rVV10 run on monoclinic HgC₄N₂H₄Br₂ (#12), neutral C monovacancy, 26-atom simulation cell finished: largest on-site spin moment = 0.449 μ_B
TASK run on cubic URbO₃ (#221) finished: largest on-site spin moment = 1.152 μ_B; vs lab value: ordered moment = 0.2 μB (for U, low-temperature neutron powder diffraction)
HSE06 run on Mn6Co5Ni (Immm), neutral Mn vacancy (next to 6 Co and 2 Ni), 24-atom cell finished: largest on-site spin moment = 3.720 μ_B
r2SCAN+rVV10 run on trigonal Ta₄Ba₅O₁₅ (#164), Re substituting for Ta (3-fold site), 1 out of 4 (remark: doubtful: differences from other cells or methods may come from unequal k-meshes, smearings or other settings) finished: largest on-site spin moment = 0.882 μ_B
r2SCAN+rVV10 run on cubic Ni₂SiO₄ (#227) finished: largest on-site spin moment = 1.681 μ_B; vs lab value: Ni2SiO4 (Pnma): ordered moment = 2.03 μB (for Ni, 2 K, neutron powder diffraction)
PBEsol run on InNiO3 (Pnma), (100) surface, 10.6 Å film (remark: doubtful: two programs disagree under PBEsol) finished: largest on-site spin moment = 0.597 μ_B
BLYP run on trigonal Co₂CdF₆(112̄0) slab (#162), thickness t = 10.3 Å finished: largest on-site spin moment = 2.660 μ_B
vdW-DF-cx run on orthorhombic InCrSe₃ (#36) finished: largest on-site spin moment = 3.033 μ_B
PBEsol run on trigonal InZnMoF₆ (#149), neutral F monovacancy, 27-atom simulation cell finished: largest on-site spin moment = 2.020 μ_B
HSE06 run on trigonal CrTl₂NaCl₆ (#164) finished: largest on-site spin moment = 2.879 μ_B
HSEsol run on trigonal Eu₂H₃Br(112̄0) slab (#164), thickness t = 7.9 Å finished: largest on-site spin moment = 6.736 μ_B
PBEsol run on Zn₄Cr, (110)-oriented film, parent-cubic {210} orientation, with a thickness of about 13 Å (remark: doubtful: the result may have an error that comes from the set-up or the analysis) finished: largest on-site spin moment = 3.229 μ_B
LAK run on CdI2-type VBr₂ (#164), nanosheet, 1L (remark: not the ground state) finished: largest on-site spin moment = 2.692 μ_B
AM05 run on Rb2SrCaAs2 (P-4m2), Si substituting for As, 1 in 8 (remark: doubtful: differences from other cells or methods may come from unequal k-meshes, smearings or other settings) finished: largest on-site spin moment = 0.192 μ_B
SOGGA run on CrLiRb₂I₆, (101̄0)-oriented film, ≈14-Å-thick layer with the outermost I substituted by Br, indices in the ordered crystal's lattice basis finished: largest on-site spin moment = 2.966 μ_B
r2SCAN run on orthorhombic EuH₂(001) slab (#62), thickness t = 3.5 Å finished: largest on-site spin moment = 6.536 μ_B